First-principles data

Compound; Symmetry; System; Theory; Remark; Result; observed
BiTiO₃; No. 221; at 8 GPa; DFT-PBEsol; -; V/N 12 Å^3/atom; -
CoNi₂Ge₆; No. 139; +0.5% biaxial strain in the (001) plane; DFT-PBEsol; -; "DOS within ~0.2 eV of EF 0.390 states/eV per atom; E_strained − E_unstrained 0.442 meV per atom; mean in-plane stress σ∥ (positive = tensile) 0.791 GPa"; -
Sr₂GdAu₅S₆; No. 12; -; PBE+U; -; V/N 23 Å^3/atom; -
LuH₂ (lutetium dihydride); No. 225; on the lattice of LaH2; DFT-r2SCAN; -; bulk modulus 13 GPa; -
HfSiO₄ (hafnium orthosilicate); No. 119; -; DFT-r2SCAN; doubtful: it includes the strain energy of another functional's geometry; ΔEf -3.2 eV atom⁻¹; HfSiO4 (hafnon (zircon structure), I41/amd): formation enthalpy = -2050.6 kJ/mol, or -3.5422 eV/atom (298 K, drop solution calorimetry)
Mg₅ZnO₆; No. 157; +1% biaxial strain in the (10-10) plane; DFT-r2SCAN; -; "cell parameter along the c axis 5.133 Å; mass density 3.292 g/cc; ⟨dNN⟩ 1.971 Å; minimum first-shell distance around Mg 1.966 Å; maximum distance from Mg to its first-shell neighbors 1.989 Å; out-of-plane strain ε⊥ for the (101̄0) orientation -0.971 %"; -
BaZrO₂Cl₂; No. 99; -; DFT-PBEsol; -; V/N 19 Å^3/atom; -
Pd3Fe; Pm-3m; on the lattice of Ni3Fe; TPSS; -; total magnetic moment per atom 1.0 μ_B/atom; unstrained Pd3Fe (Cu3Au type, Pm-3m): saturation moment per atom = 1 μB (approximate value)
tetragonal Nb₄N₃; -; +3% biaxial strain in the (001) plane; PW91; -; calculated electronic band gap 0.0 eV; unstrained NbN0.75 (alloy): band gap = 0 eV (metallic, no gap)
soda niter (sodium nitrate); -; -; PET-OMat-S (machine-learned potential); -; V/N 13 Å^3/atom; volume = 12.50 Å³/atom (diffraction)
CsAuSe; Cmcm; +1.2% uniaxial strain along [100]; DFT-PBE; -; "length of lattice vector a 7.445 Å; cell length b 8.766 Å; cell parameter along the c axis 7.342 Å; mass density 5.668 g/cc; ⟨dNN⟩ 2.860 Å; minimum first-shell distance around Se 2.452 Å"; CsAuSe (Cmcm): a = 7.165, b = 8.625, c = 6.862 Å (diffraction, on the paper's own axes)
ordered Ge₀.₅Si₀.₅O₂; No. 65; +1% uniaxial strain along [100]; DFT-PBEsol; -; low-frequency dielectric constant 13; -
Si₂GeO₆; No. 21; +1.6% uniaxial strain along [100]; PET-OMat-S+D3(BJ) (machine-learned potential); -; "E_strained − E_unstrained 1.373 meV per atom; uniaxial stress (+ tensile, − compressive) 1.889 GPa"; -
MoSeS (molybdenum sulfide selenide); No. 12; -1% biaxial strain in the (100) plane; DFT (LDA); -; calculated minimum vertical band gap 1.309 eV; -
Sr₂HfNbO₆; No. 123; -; SevenNet-0 (machine-learned potential); -; "VRH shear modulus G 71.97 GPa; Hill Young's modulus EH 187.9 GPa; elastic constant C11 303.5 GPa; elastic constant C12 85.74 GPa; elastic constant C13 91.12 GPa; elastic constant C33 305.0 GPa"; -
CoNiSi₂; No. 123; -2.4% biaxial strain in the (100) plane; DFT-PBEsol; -; minimum optical phonon frequency ω_min at the Γ point (imaginary modes negative) 121.9 1/cm; -
EuVSi₃; No. 194; -; PBE+U; -; V/N 18 Å^3/atom; -
chalcopyrite zinc germanium arsenide; No. 122; -; HSE06@PBE; -; calculated electronic band gap 0.9 eV; band gap = 1.15 eV (chalcopyrite, at Γ)
In2GaN3; Imm2; -; DFT-PBEsol; -; "length of lattice vector a 3.394 Å; cell length b 10.24 Å; cell parameter along the c axis 4.839 Å; mass density 6.744 g/cc; ⟨dNN⟩ 2.019 Å"; -
InCl (indium(I) chloride); -; 2D sheet; PET-OMat-S (machine-learned potential); -; mean in-plane stiffness (2D Young's modulus) 10.83 N/m; -
cubic cesium manganese trifluoride; -; -; DFT-PBEsol; -; θD from the mean sound velocity 325.6 K; -
WIrO₆; No. 123; -1% biaxial strain in the (100) plane; PET-MAD-S 1.6 (machine-learned potential); -; "E_strained − E_unstrained 3.493 meV per atom; mean in-plane stress σ∥ (positive = tensile) -4.198 GPa"; -
Mg₃P₂ (magnesium phosphide); No. 164; -; r2SCAN0; -; calculated minimum vertical band gap 3.690 eV; Mg3P2 (Ia-3): band gap = 1.6 eV (approximate value)
ordered Sn₀.₇₅Ge₀.₂₅Te; No. 160; +1.2% biaxial strain in the (10-10) plane; PET-OMat-S (machine-learned potential); -; "E_strained − E_unstrained 1.171 meV per atom; mean in-plane stress σ∥ (positive = tensile) 0.476 GPa"; -